## Cd2MgS3 (Cm)
LAK results
calculated widest gap in the density of states around EF: 2.571 eV
calculated ε(lowest unoccupied) − ε(highest occupied): 2.571 eV

## Bi4Sc2Ba3 (C2/m), neutral V_Ba (3-fold site), periodic cell with 27 atoms
r²SCAN+rVV10 results
calculated widest gap in the density of states around EF: 0.368 eV
calculated ε(lowest unoccupied) − ε(highest occupied): 0.000 eV

## half-Heusler TiPtGe (F-43m), Mo substituting for Pt, 1 in 8
HSE06 hybrid DFT results
calculated widest gap in the density of states around EF: 0.283 eV
calculated ε(lowest unoccupied) − ε(highest occupied): 0.000 eV
net magnetic moment of the simulation cell (spin only): 3.999 μB
largest local spin magnetic moment μ_spin: 0.797 μB

## AgAlS2 (P3m1), Na substituting for Ag, 1 in 9
r²SCAN+rVV10 results
calculated widest gap in the density of states around EF: 2.310 eV
calculated ε(lowest unoccupied) − ε(highest occupied): 2.310 eV
measured: undoped AgAlS2 (chalcopyrite, I-42d): band gap = 3.13 eV

## Cd2Mg2Se3Te (C2)
HSE06 hybrid DFT results
calculated widest gap in the density of states around EF: 2.358 eV
calculated ε(lowest unoccupied) − ε(highest occupied): 2.358 eV

## Ga7P2As4Sb (Cm)
HSEsol results
calculated widest gap in the density of states around EF: 0.359 eV
calculated ε(lowest unoccupied) − ε(highest occupied): 0.359 eV

## tetragonal yttrium niobate (I41/a)
GW (G0W0@PBEsol) results
calculated widest gap in the density of states around EF: 5.700 eV
calculated ε(lowest unoccupied) − ε(highest occupied): 5.700 eV
measured: YNbO4 (C2/c): band gap = 4.4 eV (transmittance)

## Au2AgCsSe2 (C2/m)
HSEsol results
calculated widest gap in the density of states around EF: 2.260 eV
calculated ε(lowest unoccupied) − ε(highest occupied): 2.260 eV

## Al2GaInN4 (I-42m), Si_Al, 1 in every 8 substituted
AM05 results
calculated widest gap in the density of states around EF: 1.876 eV
calculated ε(lowest unoccupied) − ε(highest occupied): 0.000 eV

## AuCuCs2Cl6 (I4/mmm), F_Cl (next to 1 Au), 1 in every 18 substituted
DFT (PBEsol) results
calculated widest gap in the density of states around EF: 1.687 eV
calculated ε(lowest unoccupied) − ε(highest occupied): 0.480 eV

## stannite CZGS (I-42m), Cd_Zn, 1 in every 5 substituted
DFT-LDA results
calculated widest gap in the density of states around EF: 0.484 eV
calculated ε(lowest unoccupied) − ε(highest occupied): 0.484 eV
measured: undoped Cu2ZnGeS4 (stannite, I-42m): band gap = 2.25 eV (300 K, direct)

## SnHgCu2S2Se2 (C2), Br_S, 1 in every 8 substituted
HSE06 hybrid DFT results
calculated widest gap in the density of states around EF: 0.306 eV
calculated ε(lowest unoccupied) − ε(highest occupied): 0.000 eV

## FeCuI4 (C2), Cd_Fe, 1 in every 6 substituted
HSE06 hybrid DFT results
calculated widest gap in the density of states around EF: 1.367 eV
net magnetic moment of the simulation cell (spin only): 4 μB
largest local spin magnetic moment μ_spin: 3.814 μB

## AlIn5As3Sb3 (Pm), Cd_In (site 4 of 5), 1 in every 10 substituted
HSE06 hybrid DFT results
calculated widest gap in the density of states around EF: 0.271 eV
calculated ε(lowest unoccupied) − ε(highest occupied): 0.000 eV

## RhRb3F6 (P-1), neutral V_Rb (6-fold site), periodic cell with 30 atoms
HSE06 hybrid DFT results
calculated widest gap in the density of states around EF: 3.678 eV
calculated ε(lowest unoccupied) − ε(highest occupied): 0.032 eV
net magnetic moment of the simulation cell (spin only): 1 μB
largest local spin magnetic moment μ_spin: 0.304 μB

## Zn6S5Te (R3), neutral V_Zn (site 1 of 4), periodic cell with 24 atoms
WC results
remark: doubtful: the moment doesn't fit the electron count, so bands are partly filled on this k-mesh
calculated widest gap in the density of states around EF: 1.527 eV
calculated ε(lowest unoccupied) − ε(highest occupied): 0.000 eV

## fergusonite LaNbO4 (C2/c), Na substituting for La, 1 in 4
DFT (PBEsol) results
calculated widest gap in the density of states around EF: 3.538 eV
calculated ε(lowest unoccupied) − ε(highest occupied): 0.000 eV
measured: undoped LaNbO4 (monoclinic fergusonite, C2/c): band gap = 4.35 eV (powder, UV-vis diffuse reflectance)

## thoreaulite (SnTa2O6), Pb_Sn, 1 in every 4 substituted
r2SCAN meta-GGA results
calculated widest gap in the density of states around EF: 2.586 eV
calculated ε(lowest unoccupied) − ε(highest occupied): 2.586 eV

## MnLiCs2O4 (Cmc21), N_O (site 2 of 3), 1 in every 16 substituted
HSE03 results
calculated widest gap in the density of states around EF: 1.945 eV
calculated ε(lowest unoccupied) − ε(highest occupied): 1.945 eV
net magnetic moment of the simulation cell (spin only): 7 μB
largest local spin magnetic moment μ_spin: 1.629 μB

## ScGeNbO6 (P42nm), neutral V_Ge, periodic cell with 36 atoms
HSE06 hybrid DFT results
calculated widest gap in the density of states around EF: 1.572 eV
calculated ε(lowest unoccupied) − ε(highest occupied): 1.369 eV
net magnetic moment of the simulation cell (spin only): 4 μB
largest local spin magnetic moment μ_spin: 0.811 μB

## BSeS (P-1), neutral V_Se, periodic cell with 36 atoms
DD-RSH-CAM results
calculated widest gap in the density of states around EF: 3.377 eV
calculated ε(lowest unoccupied) − ε(highest occupied): 3.377 eV

## Cd2RuC6N6 (P-31m)
r²SCAN+SOC results
calculated widest gap in the density of states around EF: 3.110 eV
calculated ε(lowest unoccupied) − ε(highest occupied): 3.110 eV

## Na2CdBr4 (Cmmm), neutral Br vacancy (4-fold site), 28-atom cell
BEEF-vdW results
calculated widest gap in the density of states around EF: 2.470 eV
calculated ε(lowest unoccupied) − ε(highest occupied): 0.000 eV

## BPSe4 (I-4), neutral V_P, periodic cell with 30 atoms
HSE06 hybrid DFT results
calculated widest gap in the density of states around EF: 1.781 eV
calculated ε(lowest unoccupied) − ε(highest occupied): 0.000 eV
net magnetic moment of the simulation cell (spin only): 1 μB
largest local spin magnetic moment μ_spin: 0.125 μB

## MgKRbCl4 (I4mm)
HSE06 hybrid DFT results
calculated widest gap in the density of states around EF: 6.169 eV
calculated ε(lowest unoccupied) − ε(highest occupied): 6.169 eV

## NbVO4 (C2/c)
HSE06 hybrid DFT results
remark: doubtful
calculated widest gap in the density of states around EF: 1.772 eV

## γ-gallium(II) selenide (R3m)
HSE06 hybrid DFT results
calculated widest gap in the density of states around EF: 1.853 eV
calculated ε(lowest unoccupied) − ε(highest occupied): 1.853 eV
measured: band gap = 2.01 eV (295 K, photoluminescence peak)

## ZnCu2SiSSe3 (P1), neutral V_Se (site 1 of 2), periodic cell with 40 atoms
evGW0@r²SCAN results
remark: doubtful
calculated widest gap in the density of states around EF: 0.960 eV

## KRbSe5 (Cm)
HSE06 hybrid DFT results
calculated widest gap in the density of states around EF: 1.545 eV
calculated ε(lowest unoccupied) − ε(highest occupied): 1.545 eV

## SrAg2GeS4 (I222)
HSE06 hybrid DFT results
calculated widest gap in the density of states around EF: 1.414 eV
calculated ε(lowest unoccupied) − ε(highest occupied): 1.414 eV
measured: SrAg2GeS4 (tetragonal Ag2BaGeS4 type, I-42m): band gap = 1.73 eV (powder, diffuse reflectance)

## Sr2PbSnO6 (P21/c), neutral Pb-on-Sn antisite, 40-atom cell
DFT (PBEsol) results
calculated widest gap in the density of states around EF: 1.153 eV
calculated ε(lowest unoccupied) − ε(highest occupied): 1.153 eV

## Ag2MgGeS4 (Pmn21), Pb_Ag, 12.5% Pb-doped
HSE06 hybrid DFT results
calculated widest gap in the density of states around EF: 1.684 eV
calculated ε(lowest unoccupied) − ε(highest occupied): 0.000 eV